First-principles data

Cu4W in R-3m, #166, on the lattice of WPd4 | DFT (r2SCAN) | mean distance to the nearest neighbour 2.734 Å | mean distance from the Cu site to its 12 nearest neighbours 2.764 Å
PdHfSi in Pnma, #62, -3% biaxial strain in the (001) plane | DFT (r2SCAN) | longest distance from Pd to its first shell of neighbours 3.099 Å | strain normal to the (001) plane 2.380 %
ordered In0.25Ga0.75P0.25As0.75 in Pmm2, #25 | DFT-PBEsol | volume 23.3 Å³ per atom
NiZn7 in Fm-3m | DFT-PBEsol | density of states within about 0.2 eV of the Fermi level 0.256 states/eV per atom
TiOCl in Pmmn, -2.25% uniaxial strain along [010], other dimensions held | r²SCAN+D3(BJ) (remark: doubtful: the average over energy may be far from the value at the Fermi level itself, and can even change the other way) | density of states within about 0.2 eV of the Fermi level 0.501 states/eV per atom
α-TeO2 in P41212, +3% biaxial strain in the (001) plane | LAK | mean electron mass 0.91 electron masses
C10H7N3 in P-1, #2 | r²SCAN+rVV10 | volume 10.0 Å³ per atom [experiment: volume 10.36 Å³/atom (114 K, diffraction)]
r-boron nitride in R3m, #160, +1.5% shear strain between [1-100] and [11-20] | r²SCAN+rVV10 (remark: doubtful) | hole mass (harmonic mean over directions) 0.926 m_e